rock-salt MnO (Fm$\bar{3}$m) by r²SCAN -> computed band-gap energy 1.70 eV; vs experimental value: band gap = 4.13 eV (powder, UV-vis spectroscopy)
double perovskite Ca$_2$ScNbO$_6$ by DD-r2SCANH with spin-orbit coupling -> computed band-gap energy 5.72 eV